DFT results

VAu in P4/nmm, on the lattice of TiAu by r²SCAN -> total magnetic moment per atom 0.52 Bohr magnetons per atom
8H-zinc sulfide in P6₃mc, at 6 GPa by HSE06 -> computed minimum vertical band gap 3.711 eV; vs measured: ZnS (8H, P63mc) at ambient pressure: band gap 3.83 eV
Li₂Ga₂SeTe₃ in C2 by revPBE0+SOC -> cell volume per atom 28.9 A^3/atom
V3GaO8 in Cm, -1.2% uniaxial strain along [010] by SevenNet-l3i5 (machine-learned potential) -> cell volume per atom 11.8 A^3/atom
Al₂SSe₂ in Imm2 by DD-RSH-CAM -> computed E_gap 3.79 eV
Ag₂ZnSiS₂Se₂ in Fmm2, on the lattice of Ag2CdSiS2Se2 by r²SCAN (remark: without LO-TO splitting) -> highest-frequency Γ mode without LO–TO splitting 434 cm⁻¹
InGa₄Sb₅ in R3m, +2.4% biaxial strain in the (0001) plane by SG4 -> cell volume per atom 30.6 A^3/atom
Nb₂RuN in P6̄m2 by r²SCAN+rVV10 -> density of states N(E) averaged over approximately EF ± 0.2 eV 0.946 states/eV per atom, average band velocity magnitude at EF 2.863 10⁵ m/s, Drude ħω_p (rms average over x, y and z) 4.632 eV, in-plane Drude plasma frequency 5.236 eV, free-carrier plasma energy in the c direction 3.088 eV, direction-averaged ρλ 7.812 10⁻¹⁶ Ω m²
Hf2V2CN2 in Imm2 by PBEsol -> lowest zone-center optical phonon frequency (negative if imaginary) 125.5 cm⁻¹
cobalt disilicide in I4/mcm, at 6 GPa by PET-OMAD-S (machine-learned potential) -> cell volume per atom 11.5 A^3/atom; vs measured: CoSi2 (Fm-3m) at ambient pressure: volume 12.87 Å³/atom (diffraction)
Ni₂Ga₂Sn in P3̄m1 by PET-OMat-S (machine-learned potential) -> cell volume per atom 15.7 A^3/atom
AgZn2BO4 in I-42m by PBEsol -> computed E_gap 0.41 eV
yttrium(III) selenide in Fddd by r²SCAN -> cell volume per atom 29.1 A^3/atom
L12 Ni₃Sn in Pm3̄m by PBEsol (remark: doubtful) -> λe-ph 0.094, electron mean free path at room temperature 19.01 nm
TiRuV₂N₄ in P3m1 by TPSS -> enthalpy of formation -0.71 eV per atom
ZrTiTe₄ in P2/m by rVV10 -> cell volume per atom 29.7 A^3/atom